Within r2SCAN, CPbSi8 in R3m, no. 160 is found to have a D_calc of 3.740 g/cm³, a ⟨d_NN⟩ of 2.254 Å, a lattice constant a of 3.800 Å, a length of lattice vector c of 47.28 Å and a mean bond length between the Pb site and its 4 nearest neighbours of 2.573 Å.
AgF3Hg in Pm-3m, no. 221 was studied in PBEsol, where its near-Fermi-level density of states (DOS, window half-width ≈ 0.2 eV) equals 0.174 states/eV per atom.
Within r2SCAN, BaAgAlF6 in P312 (at 6 GPa) is found to have a theoretical VBM–CBM gap of 3.50 eV.
C11H12FIN4O3 in P1, no. 1 was studied in rVV10 (remark: doubtful: the cell isn't fully relaxed), where its volume per atom equals 9.9 Å³ per atom. As measured, C11H12FIN4O3 (P1) has a volume of 10.30 Å³/atom (293 K, diffraction).
Within HISS, Au4Ge3SiY4 in Cm, no. 8 is found to have a near-Fermi-level density of states (DOS, window half-width ≈ 0.4 eV) of 0.331 states/eV per atom.
Within MACE-MPA-0 (machine-learned potential), AgAu5Pd6 in P2/m, no. 10 is found to have a Voigt–Reuss–Hill shear modulus of 37.90 GPa, a Hill-averaged Young's modulus of 103.8 GPa, a Poisson's ratio (Hill) of 0.370, a speed of sound (longitudinal, polycrystalline) of 3.583 km s⁻¹, a shear sound speed (polycrystalline) of 1.628 km s⁻¹ and a Debye temperature Θ_D from the average sound velocity of 213.5 K.
Within r2SCAN, Al3As4In2Sb in Imm2, no. 44 is found to have a theoretical min. direct gap of 0.952 eV.
Within HSE06, PbSnO3 in R-3c (at 6 GPa) is found to have a theoretical VBM–CBM gap of 3.21 eV. In the lab, PbSnO3 (Fd-3m) at ambient pressure shows a band gap of 2.8 eV (powder, UV-vis diffuse reflectance).